According to DFT (r2SCAN), MgCuGa (P6̄2m, No. 189) (in the unit cell of MgCuAl) has a mean nearest-neighbour (NN) spacing of 2.580 angstrom and a Ga-site bond length averaged over the 12 nearest neighbours of 2.823 angstrom.
According to PET-OMat-S+D3(BJ) (machine-learned potential), Mg₄ZnO₅ (I4/mmm, No. 139) (biaxial ε∥ = +1.2%, (001) plane) has a strain energy of 2.581 meV per atom and a mean biaxial stress (tension positive) of 3.527 GPa.
According to hybrid DFT (HSE06), GaIn₄N₅ (I4̄m2, No. 119) (in the unit cell of ScIn₄N₅) has a calculated min. direct gap of 0.624 eV. Experimentally, Ga0.2In0.8N (alloy, P63mc) has a band gap of 0.98 eV (film, 10 K, photoluminescence).
At the DFT (PBEsol) level, Mg₃Cd₂ZnS₆ (P4̄m2, No. 115) shows an εs of 8.0.
At the HISS level, Ba3Mg3AsN2H3 (R3) shows a lowest Γ-point phonon frequency excluding acoustic modes (imaginary reported as negative) of 52.94 cm⁻¹.
According to M06-SX, Ga₅P₂As₃ (C2, No. 5) has a calculated VBM–CBM gap of 2.07 eV. In the lab, GaAs0.6P0.4 (alloy, F-43m) shows a band gap of 1.91 eV (300 K).
At the PET-MAD-S 1.6 (machine-learned potential) level, In₃AlP₂Sb₂ (Pmm2, No. 25) shows a formation enthalpy of -0.29 eV/atom.
According to PET-MAD-S 1.6 (machine-learned potential), CuGa₃P₂Te₂ (P4̄m2, No. 115) (in the unit cell of CuIn₃P₂Te₂) has a lowest Γ-point phonon frequency excluding acoustic modes (imaginary reported as negative) of 59.45 cm⁻¹.
According to PET-OMat-S (machine-learned potential), LaCuSi (P6₃/mmc, No. 194) has a V/N of 21.4 A^3/atom. Experiment gives it a volume of 21.41 Å³/atom (diffraction).
According to LAK, Mg₃NbIr₄ (P4/mmm, No. 123) has a V/N of 15.3 A^3/atom.
At the hybrid DFT (HSE06) level, silver bismuth tungstate (AgBiW₂O₈) (P1̄, No. 2) shows a calculated VBM–CBM gap of 2.91 eV.
According to DFT (PBEsol), CrIn₄ (Im3̄m, No. 229) has a formation enthalpy of 0.10 eV/atom.
At the DFT (r2SCAN) level, Cd6SSe2Te3 (P3m1) (remark: without LO-TO splitting) shows a highest-frequency Γ mode without LO–TO splitting of 273 cm⁻¹.
According to HSE06+D3, Ga₄Se₃Te₃ (Cm, No. 8) has a V/N of 28.0 A^3/atom.
According to hybrid DFT (HSE06), ZnTlAlSe₃Te (P1, No. 1) (biaxial ε∥ = -1%, (001) plane) has a lowest Γ-point phonon frequency excluding acoustic modes (imaginary reported as negative) of 57.62 cm⁻¹.
At the MACE-MPA-0 (machine-learned potential) level, Sn₂Ge₄Se₂TeS₃ (Cm, No. 8) (remark: doubtful: the cell and its end members may not have kept one structure) shows a ΔE_mix vs. P3m1 SnGe₂SeTe₂ and P3m1 SnGe₂SeS₂ of 4.571 meV per atom.
At the hybrid DFT (HSE06) level, AgInGa₄Te₂S₂Se₄ (P2, No. 3) shows a formation enthalpy of -0.59 eV/atom.
According to DFT (r2SCAN), Sr₂BiBr₂ (I4/mmm, No. 139) (remark: without LO-TO splitting) has a highest-frequency Γ mode without LO–TO splitting of 174 cm⁻¹.
According to PET-OMat-S (machine-learned potential), Ti₃ReCo₂ (P4/mmm, No. 123) has a single-crystal elastic constant C44 of 63.18 GPa, a Poisson's ratio νH in the Hill approximation of 0.317, a longitudinal wave velocity of the polycrystalline aggregate of 5.509 km/s, a transverse elastic wave velocity in the polycrystal of 2.853 km/s and an elastic-constant Debye temperature TD of 394.9 K.
According to rVV10, Na₂ThBr₅Cl (Cm, No. 8) has a bulk modulus of 13 GPa.
At the LDA+U level, CuAl₂Se₃Br (Cm, No. 8) shows a calculated min. direct gap of 1.444 eV.
According to MACE-MPA-0+D3(BJ) (machine-learned potential), PbTi₂SnO₆ (R3m, No. 160) (remark: doubtful: the cells may differ in a second way, such as a distortion that only some of them made, so their differences needn't come from the stated change) has a lowest Γ-point phonon frequency excluding acoustic modes (imaginary reported as negative) of 52.54 cm⁻¹.
According to r2SCAN+SOC, silver zinc iodide (Ag₂ZnI₄) (I4̄, No. 82) has a formation enthalpy of -0.61 eV/atom.
At the DFT (PBEsol) level, Ca₂ZnO₃ (Pnma, No. 62) shows a GH of 60.12 GPa, a Young's modulus E in the Hill approximation of 153.2 GPa, a Poisson's ratio νH in the Hill approximation of 0.274, a longitudinal wave velocity of the polycrystalline aggregate of 6.674 km/s and a transverse elastic wave velocity in the polycrystal of 3.722 km/s.